formula & space group & case & functional & volume [Å³/atom] & measured \\
\hline
Si5Ge3Sn2 & R3m & at 2 GPa & DFT (PBEsol) & 22.8 & - \\
CaIn3Al & I4mm & at 2 GPa & DFT (PBEsol) & 24.7 & - \\
wurtzite SiGe & - & pressure: 4 GPa & rSCAN & 20.5 & - \\
InScMo$_2$O$_8$ & P$\bar{3}$m1 & - & SCAN & 17.6 & - \\
Sr2Mg2Au2Si3Ge & C2 & - & OFR2 & 20.3 & - \\
W$_3$N & P6$_3$22 & - & HSE06 hybrid DFT & 13.1 & - \\
La$_2$Ag$_3$In & Cm & - & PET-OMat-S (machine-learned potential) & 25.5 & - \\
Heusler TiCu$_2$Al & - & (110) in-plane biaxial strain of +1% & r2SCAN meta-GGA & 13.5 & unstrained TiCu2Al (Fm-3m): volume = 13.66 Å³/atom (diffraction) \\
MgYAlPb$_2$ & P3m1 & - & HISS & 27.0 & - \\
Mg2Sc2Pt3 & R-3m & - & DFT (PBEsol) & 18.2 & - \\
Al$_4$GaNAs$_4$ & I$\bar{4}$ & - & GFN1-xTB (tight binding) & 19.4 & - \\
NiSn$_2$ & Fm$\bar{3}$m & - & HSE06 hybrid DFT & 19.9 & - \\